Calculated properties

compound, symmetry, system, theory, result, expt.
orthorhombic Sr2MgP2, Cmc2_1, -, PET-OMat-S (machine-learned potential), Debye temperature from elastic wave velocities 324.7 K, -
tetragonal TiGaAl, I4_1/amd, "(001) face, d_slab = 6.0 Å", PBEsol+DMFT, largest paramagnetic-state d-shell local moment at long times 0.188 μ_B; largest instantaneous d-shell magnetic moment 1.670 μ_B; mass enhancement m*/m 1.204, -
NaH, Fm-3m, -, DFT (PBEsol), volume 14 Å^3/atom, volume 14.53 Å³/atom (diffraction)
tetragonal Tb2BiO2, I4/mmm, "(100) face, d_slab = 7.7 Å", DFT (PBEsol), work function φ 3.3 eV, -